Compound	Symmetry	Case	Theory	Remark	Result	lab value
Al4Rh4Ir4CdSc3	P-43m	-	SevenNet-0 (machine-learned potential)	-	compression modulus 179 GPa	-
Mo2NbSiC4	P3m1	P3m1-ordered, unlike-pair fraction 30%	r2SCAN	-	ΔE_f 0.19 eV atom⁻¹	-
SrCsH3	Pm-3m	in the CsCaH3 lattice	HSE06+D3(BJ)	-	calculated bandgap 3.58 eV	-
GaNiTa	Cmcm	-	SevenNet-l3i5 (machine-learned potential)	without LO-TO splitting	maximum zone-center phonon frequency (no LO-TO splitting) 207 cm⁻¹	-
C6H11NO5	P1	+0.5% strain applied along the [010] axis	r2SCAN+D3(BJ)	-	volume per atom 7.9 Å³/atom	unstrained C6H11NO5 (P1): volume 8.15 Å³/atom (150 K, diffraction)
BaCF	C2/m	-	LDA	doubtful: it includes the strain energy of another functional's geometry	ΔE_f -1.92 eV atom⁻¹	-
VW2HfO8	C222	in the HfTi2VO8 lattice	r2SCAN	-	DOS near E_F (about ±0.4 eV) 0.505 states/eV per atom; electron spin polarization in an energy window around E_F -0.71 %; largest local spin magnetic moment μ_spin 2.251 μ_B	-
Al2Ni3Co	Pmmm	spin-parallel state	r2SCAN	-	net magnetization 0.39 μB/atom	-